Calculated properties

Cu₃O (P3̄1m), at 3 GPa
functional: vdW-DF-C09
volume per atom: 10.5 Å³/atom

KNbO3 (P4mm)
functional: OFR2
volume per atom: 12.8 Å³/atom
measured: volume 12.98 Å³/atom (diffraction)

Cd6SnO8 (Fm-3m)
functional: MS1
volume per atom: 14.1 Å³/atom

Al₆CaPd (P4/mmm)
functional: SG4
volume per atom: 19.1 Å³/atom

Al₂C₄MoTi₅ (P3̄m1)
functional: AM05
volume per atom: 12.4 Å³/atom

tetragonal BaO₂, +0.75% uniaxial strain along [001]
functional: MACE-MPA-0 (machine-learned potential)
volume per atom: 17.5 Å³/atom
measured: unstrained BaO2 (I4/mmm): volume 16.33 Å³/atom (diffraction)

cubic TiS2 (Fd-3m)
functional: r2SCAN meta-GGA
volume per atom: 19.7 Å³/atom
measured: TiS2 (C2/m): volume 39.12 Å³/atom (diffraction)

InGa2AlSb4 (Amm2), -2% biaxial strain in the (100) plane
functional: MS-B86bl
volume per atom: 30.2 Å³/atom

Cu₃Mo (Pmm2)
functional: r2SCAN+rVV10
volume per atom: 12.6 Å³/atom

As₄CdGeIn₂ (I4̄2m)
functional: DFT-LDA
volume per atom: 26.0 Å³/atom

CsCl-type LiPd, +3% biaxial strain in the (111) plane
functional: r2SCAN meta-GGA
volume per atom: 13.5 Å³/atom
measured: unstrained LiPd (Pm-3m): volume 13.31 Å³/atom (diffraction)

ordered Sn₀.₅Ge₂.₅C (R3m)
functional: GFN1-xTB (tight binding)
volume per atom: 19.4 Å³/atom

Ca2BrCl7 (P1)
functional: r2SCAN meta-GGA
volume per atom: 27.4 Å³/atom

Ag₂BaBr₈ (I422), +1% uniaxial strain along [110]
functional: r2SCAN50+SOC
remark: doubtful: it relaxed to a cell whose proportions differ from the given one's by over 8%
volume per atom: 34.1 Å³/atom

CGe₄Si (P3m1), +2.25% uniaxial strain along [1-100]
functional: DFT-LDA
volume per atom: 18.1 Å³/atom

K2MgGeS4 (I-42m)
functional: r2SCAN meta-GGA
volume per atom: 23.9 Å³/atom

Cu3Au-type Ir₃Ti
functional: PET-OMAD-S (machine-learned potential)
volume per atom: 14.1 Å³/atom
measured: volume 14.21 Å³/atom (diffraction)

AuSrZn₃ (I4mm)
functional: HSE06 hybrid DFT
volume per atom: 21.4 Å³/atom

Pb₂SeSn₄Te₅ (P3m1)
functional: PET-OMat-S (machine-learned potential)
volume per atom: 32.8 Å³/atom

InScGaAl2N5 (Cm)
functional: PET-OMAD-S (machine-learned potential)
volume per atom: 12.3 Å³/atom

S₄Te₂Zr₃ (P3̄m1), +0.5% biaxial strain in the (0001) plane
functional: rVV10
volume per atom: 26.0 Å³/atom

BiInMg₂ (P4/mmm)
functional: HSE06 hybrid DFT
volume per atom: 25.1 Å³/atom

BaPtSn₂ (R3̄m)
functional: DFT-LDA
volume per atom: 26.7 Å³/atom

CoMo₃ (Pm3̄n)
functional: DFT (PBEsol)
volume per atom: 14.1 Å³/atom

MgMoO₄ (Cmcm)
functional: r2SCAN meta-GGA
volume per atom: 13.0 Å³/atom
measured: MgMoO4 (C2/m): volume 13.23 Å³/atom (293 K, diffraction)

In₃Te₂ (C2/m)
functional: DFT-LDA
volume per atom: 29.0 Å³/atom

MoN₃Sc (Ama2), +4.5% biaxial strain in the (100) plane
functional: HSE06 hybrid DFT
volume per atom: 13.7 Å³/atom

W3TiC4 (Cmmm)
functional: MACE-MPA-0 (machine-learned potential)
volume per atom: 10.2 Å³/atom

AsB₄P₂Sb (R3m)
functional: PET-OMat-S (machine-learned potential)
volume per atom: 13.9 Å³/atom

zinc-blende BeSe, +1% biaxial strain in the (001) plane
functional: DFT-LDA
volume per atom: 16.6 Å³/atom

PtRu (P4/mmm)
functional: PET-OMat-S (machine-learned potential)
volume per atom: 14.6 Å³/atom

O₂Sr (Immm), at 5 GPa
functional: PET-MAD-S 1.6 (machine-learned potential)
volume per atom: 14.4 Å³/atom
measured: O2Sr (I4/mmm) at ambient pressure: volume 13.76 Å³/atom (diffraction)